Calculated properties

compound	space group	system	functional	volume per atom [A^3/atom]	lab value
Sc₆Hf₂CrC₈	P3̄1m, #162	-	DFT-r2SCAN	12.9	-
V₃Pt₄	I4/mmm, #139	-	DFT-r2SCAN	14.4	-
Tl₂Zr₄Te₅	R3m, #160	spin-paired calculation	r²SCAN+rVV10	26.5	-
BaAg₅	P6/mmm, #191	-	DFT-r2SCAN	22.7	volume = 22.42 Å³/atom (diffraction)
Cd₂HfO₄	P4₁22, #91	-	DFT-r2SCAN	14.1	-
ScNb₃Si₄Se₄	P4mm, #99	-	r²SCAN+rVV10	18.5	-
zinc-blende gallium arsenide	F4̄3m, #216	-	DFT-r2SCAN	22.7	volume = 22.59 Å³/atom (diffraction)
AgInZrF₈	P1̄, #2	-	DFT-HSE06	13.2	-